First-principles data

Ca1 S4 W1 (I41/a)
functional: PET-MAD-S 1.6 (machine-learned potential)
cell volume per atom: 24 Å^3/atom

Al1 Ga1 Ni1 Pt2 Ti1 (Pmm2), Pmm2 atomic arrangement with 100% mixed pairs
functional: r²SCAN
cell volume per atom: 14 Å^3/atom

Co1 Ge2 Mn3 V2 (R3m)
functional: GGA-PBEsol
cell volume per atom: 11 Å^3/atom

Cu1 Ni1 Y1 Zn1 (R3m), +2% [11-20] uniaxial strain
functional: GGA-PBEsol
cell volume per atom: 17 Å^3/atom

N6 Zn1 (C2), ε_biax = +0.8% in the (010) plane
functional: CHGNet 0.3.0 (machine-learned potential)
cell volume per atom: 16 Å^3/atom

KNbS2 (P-6m2)
functional: MS2
cell volume per atom: 20 Å^3/atom
observed: KNbS2 (P63/mmc): volume 19.65 Å³/atom (diffraction)

Na1 O8 P3 (C2/m), -3% [001] uniaxial strain
functional: r²SCAN
cell volume per atom: 11 Å^3/atom

Y6WO12 (R-3), at 4 GPa
functional: r²SCAN
cell volume per atom: 13 Å^3/atom
observed: Y6WO12 (R-3) at ambient pressure: volume 13.45 Å³/atom (diffraction)